Computed values

## As1 O8 Sr3 V1 in #160
r2SCAN results
theoretical direct gap Eg,dir: 4.389 eV

## β-mercuric sulfide
AM05 results
volume: 26.0 Å³/atom
lab value: volume = 25.05 Å³/atom (diffraction)

## Cd1 Mg2 Se4 Zn1 in #38
PBEsol results
softest optical mode frequency at q = 0 (negative if unstable): 36.41 1/cm
average ε∞: 5.997
average lattice thermal conductivity at 300 K: 6.145 W/m-K
isotopically pure lattice thermal conductivity κ_pure at 300 K, averaged over x, y and z: 6.349 W/m-K
zero-frequency electronic refractive index (directional average): 2.449

## Cd1 Hg3 Se2 Te2 in #35
GAM results
formation energy: -0.15 eV atom⁻¹

## Pt1 W2 in #140
EAM (force field) results
C44: 153.3 GPa
Voigt-Reuss-Hill Poisson ratio ν_VRH: 0.343
polycrystalline longitudinal sound velocity: 5.025 km/s
transverse sound velocity vt of the polycrystalline aggregate: 2.458 km/s
Debye temperature (elastic): 326.5 K

## Ca6 F1 N1 Sn2 in #225
PBEsol results
volume: 22.8 Å³/atom

## t-zirconium oxide
r2SCAN results
modulus of rigidity (Hill average): 73.69 GPa
Hill Young's modulus EH: 196.1 GPa
C11: 379.1 GPa
C12: 228.3 GPa
C13: 66.72 GPa
lab value: Young's modulus = 210 GPa (tetragonal, ceramic, Y2O3-stabilised (Y-TZP)); ZrO2 (baddeleyite, P21/c): shear modulus = 97 GPa

## YSbSe in I4/mmm
PBEsol results
K0: 75 GPa

## C1 Hf1 Ni1 in #189
LDA results
remark: doubtful: it includes the strain energy of another functional's geometry
formation energy: -0.42 eV atom⁻¹

## Cd2 F6 Sr1 in #162
vdW-DF-cx results
harmonic average of the effective mass of holes over crystal directions: 3.402 m_e
modulus of rigidity (Hill average): 17.18 GPa
Hill Young's modulus EH: 47.40 GPa
C11: 110.5 GPa
C12: 74.46 GPa

## Ca2PdSi in Amm2
PBEsol results
theoretical bandgap: 0.00 eV

## Al4 As1 N1 P2 in #160
PBEsol results
formation energy: -0.49 eV atom⁻¹